DFT results

We ran r2SCAN-L on rock-salt zirconium mononitride and found that its DOS within ~0.2 eV of E_F is 0.344 states/eV per atom, its average band velocity magnitude at E_F is 9.860 10⁵ m/s, its unscreened plasma energy averaged over polarisation directions is 8.635 eV and its orientationally averaged ρλ figure of merit is 6.731 10⁻¹⁶ Ω m². Experimentally, ZrN (Fm-3m) has a plasma energy of 7.35 eV (film, 295 K, Drude-Lorentz fit to published optical spectra).
We ran HISS on ScPd2Ag in P4/mmm and found that its mean atomic volume is 16.4 Å^3/atom.
We ran hybrid DFT (HSE06) on YPd2Al3 in P6/mmm (+3% biaxial strain in the (10-10) plane, other dimensions held) and found that its DOS within ~0.2 eV of E_F is 0.370 states/eV per atom, its E(ε) − E(0) is 26.96 meV/atom and its ⟨σ_∥⟩ (tension positive) is 7.633 GPa.
We ran DFT (PBEsol) on BaHN in Pnma (remark: doubtful) and found that its low-frequency dielectric constant is 21.6.
When Ga5N4Sb in R3m is calculated with PET-MAD-S 1.6 (machine-learned potential), the lowest ω_opt(Γ) (< 0 if imaginary) is 37.93 cm⁻¹.
When InGa2AlAs4 in P3m1 is calculated with PET-MAD-S 1.6 (machine-learned potential), the E_f is -0.44 eV per atom.
When Y2Se2Te in Immm is calculated with DFT (LDA), the polycrystalline transverse sound velocity is 2.248 km/s and the Debye temperature derived from elastic moduli is 240.4 K.
When TaWCN in Pmn21 is calculated with hybrid DFT (HSE06) (remark: doubtful: it includes the strain energy of another functional's geometry), the E_f is -0.48 eV per atom.